DFT results

Within r²SCAN+rVV10, C24H20BrNO3 [P1] is found to have a calculated minimum direct energy gap of 4.27 eV. HfS2 [R-3m] was studied in GW (G₀W₀@r²SCAN), where its calculated minimum direct energy gap equals 3.26 eV, its Z(VBM) equals 0.76, its quasiparticle residue at the bottom of the conduction band equals 0.78, its calculated band gap in the presence of spin-orbit coupling equals 2.11 eV and its calculated SOC-corrected minimum direct gap equals 3.19 eV. In the lab, HfS2 (C6) shows a band gap of 1.96 eV (indirect). AgAuSe [Cmcm] was studied in DFT-HSE06, where its calculated minimum direct energy gap equals 1.18 eV, its calculated band gap in the presence of spin-orbit coupling equals 1.11 eV and its calculated SOC-corrected minimum direct gap equals 1.14 eV. C10H8CaCuO11 [C2/c] was studied in DFT-HSE06, where its calculated minimum direct energy gap equals 4.02 eV. Within DFT-HSE06, Zr2FePtBi2 [I-42d] is found to have a calculated minimum direct energy gap of 1.45 eV, a calculated band gap in the presence of spin-orbit coupling of 1.36 eV and a calculated SOC-corrected minimum direct gap of 1.38 eV. RaAgTeF [P4/nmm] was studied in DFT-HSE06, where its calculated minimum direct energy gap equals 2.21 eV, its calculated band gap in the presence of spin-orbit coupling equals 1.92 eV and its calculated SOC-corrected minimum direct gap equals 1.92 eV. C3H4N3ORbS3 [P-1] was studied in DFT-HSE06, where its calculated minimum direct energy gap equals 3.12 eV and its calculated band gap in the presence of spin-orbit coupling equals 3.12 eV. K2LaSbTe4 [P2/m] was studied in r²SCAN+rVV10, where its calculated minimum direct energy gap equals 1.62 eV and its calculated band gap in the presence of spin-orbit coupling equals 1.33 eV. Within DFT-HSE06, Cs2Tm2HfTe6 [C2/m] (remark: 4f levels left out) is found to have a calculated minimum direct energy gap of 1.99 eV, a calculated band gap in the presence of spin-orbit coupling of 1.11 eV and a calculated SOC-corrected minimum direct gap of 1.62 eV. LiCoAsO4 (lithium cobalt arsenate) [P21/m] was studied in r²SCAN+U, where its calculated minimum direct energy gap equals 3.25 eV. Within DFT-HSE06, C6H14CuN4O12 [P-1] is found to have a calculated minimum direct energy gap of 4.29 eV. C20H24N6NiO4 [P-1] was studied in DFT-HSE06, where its calculated minimum direct energy gap equals 2.94 eV and its calculated band gap in the presence of spin-orbit coupling equals 2.91 eV. Within r²SCAN+rVV10, C11H12O3 [P21] is found to have a calculated minimum direct energy gap of 3.93 eV. Ag2(NO3)Cl [Pnma] was studied in DFT-HSE06, where its calculated minimum direct energy gap equals 3.65 eV and its calculated band gap in the presence of spin-orbit coupling equals 3.22 eV. Within DFT-HSE06, Cs3BeF5 [I4/mcm] is found to have a calculated minimum direct energy gap of 8.04 eV and a calculated band gap in the presence of spin-orbit coupling of 8.02 eV. NbON (niobium oxynitride) [C2/m] was studied in DFT-HSE06, where its calculated minimum direct energy gap equals 2.89 eV and its calculated band gap in the presence of spin-orbit coupling equals 2.69 eV. In the lab, NbON (P21/c) shows a band gap of 2.1 eV (film) and an optical gap of 2.1 eV (at an unstated temperature, on a film). NiGa2S4 (nickel gallium sulfide) [P-3m1] was studied in r²SCAN+rVV10, where its calculated minimum direct energy gap equals 1.13 eV. In the lab, it shows a smallest direct gap of 1.71 eV (0 K, direct absorption edge against temperature). Within DFT-HSE06, LiIn(CN2)2 [Pbcn] is found to have a calculated minimum direct energy gap of 4.25 eV and a calculated band gap in the presence of spin-orbit coupling of 4.25 eV. Within r²SCAN+rVV10, Ra4Hf3S10 [I4/mmm] is found to have a calculated minimum direct energy gap of 1.33 eV and a calculated band gap in the presence of spin-orbit coupling of 1.01 eV. C15H11ClN4 [P-1] was studied in DFT-HSE06, where its calculated minimum direct energy gap equals 2.84 eV and its calculated band gap in the presence of spin-orbit coupling equals 2.82 eV. AgBi5Te8 [F-43m] was studied in DFT-HSE06, where its calculated minimum direct energy gap equals 1.38 eV, its calculated band gap in the presence of spin-orbit coupling equals 0.60 eV and its calculated SOC-corrected minimum direct gap equals 0.68 eV. K(HF)(H2PO4) [P21/c] was studied in DFT-HSE06, where its calculated minimum direct energy gap equals 7.71 eV and its calculated band gap in the presence of spin-orbit coupling equals 7.71 eV. Within DFT-HSE06, Rb3CdF6 [P21/c] is found to have a calculated minimum direct energy gap of 0.52 eV. Within DFT-HSE06, BiCuOSe (bismuth copper oxyselenide) [P4/nmm] is found to have a calculated minimum direct energy gap of 1.24 eV, a calculated band gap in the presence of spin-orbit coupling of 0.72 eV and a calculated SOC-corrected minimum direct gap of 0.72 eV. Experiment gives BiCuOSe (P4/nmm) a band gap of 0.8 eV (tetragonal ZrCuSiAs type, powder, 300 K, UV-Vis diffuse reflectance). C10H6Cd2Cl4CuN4O4 [C2/c] was studied in DFT-HSE06, where its calculated minimum direct energy gap equals 3.28 eV. Within DFT-HSE06, CdFe2Br8 [C2/m] is found to have a calculated minimum direct energy gap of 2.78 eV. Within DFT-HSE06, Sr2CrTaO6 [I4/m] is found to have a calculated minimum direct energy gap of 4.26 eV and a calculated band gap in the presence of spin-orbit coupling of 3.95 eV. Within r²SCAN+rVV10, PbGa2UCl8 [P2/m] is found to have a calculated minimum direct energy gap of 1.11 eV and a calculated band gap in the presence of spin-orbit coupling of 0.90 eV. SrAg2F8 [I422] was studied in GW (G₀W₀@r²SCAN), where its calculated minimum direct energy gap equals 5.62 eV, its Z(VBM) equals 0.75, its quasiparticle residue at the bottom of the conduction band equals 0.77, its calculated band gap in the presence of spin-orbit coupling equals 5.46 eV and its calculated SOC-corrected minimum direct gap equals 5.60 eV. Within DFT-HSE06, C15H13F [Cc] is found to have a calculated minimum direct energy gap of 4.25 eV and a calculated band gap in the presence of spin-orbit coupling of 4.23 eV. Within DFT-HSE06, La2Mo3O12 (lanthanum(III) molybdate) [C2/c] is found to have a calculated minimum direct energy gap of 5.10 eV and a calculated band gap in the presence of spin-orbit coupling of 5.10 eV. In the lab, La2Mo3O12 (C2/c) shows a band gap of 3.6 eV (crystalline La2Mo3O12 with isolated MoO4 tetrahedra, powder, diffuse reflectance). Na2Cu5Si4O14 [P-1] was studied in DFT-HSE06, where its calculated minimum direct energy gap equals 4.04 eV.